Simulation summary

At the DFT (r2SCAN) level, double perovskite Sr2AlTaO6 (#225) shows a calculated least direct gap of 4.18 eV. At the DFT (r2SCAN) level, YTl (P4/mmm) (no spin) shows a volume of 26.9 Å³ per atom. In the lab, YTl (Pm-3m) shows a volume of 26.39 Å³/atom (diffraction). According to DFT-PBE, K4As2O7 (C2/m) has a net magnetic moment of 0.00 μB per atom. At the DFT (r2SCAN) level, PbMo3Se3 (#176) shows a formation energy of -0.42 eV per atom.